DFT results

crystal	space group	method	remark	bulk elastic modulus [GPa]	experiment
Zn3CdO4	#215	vdW-DF	doubtful: the result may have an error that comes from the set-up or the analysis	94	-
Na3Ba2SrP3	Amm2	MACE-MPA-0 (machine-learned potential)	-	37	-
Sn3GeTe3Se	#160	PET-OMat-S (machine-learned potential)	-	28	-
FeCoNi	#107	PET-OMat-S (machine-learned potential)	-	171	FeCoNi (alloy, Fm-3m): bulk modulus = 177 GPa (from single-crystal sound velocities)
CdHg4S5	#119	Stillinger-Weber (force field)	-	67	-
Pt3Se4Te2	#12	MACE-MPA-0 (machine-learned potential)	-	47	-
GaAl2N3	#36	MACE-MPA-0 (machine-learned potential)	-	175	-
Ga2TeSe	#187	PBE+D3(BJ)	-	29	-
RuCoAl2	#123	SevenNet-0 (machine-learned potential)	-	194	-
rock-salt BaS	#225	GGA-PBE	-	42	bulk modulus = 55.6 GPa
PtPdGe2	#26	PET-OMat-S (machine-learned potential)	-	132	-
IrPtGe2	#26	PET-MAD-S 1.6 (machine-learned potential)	-	143	-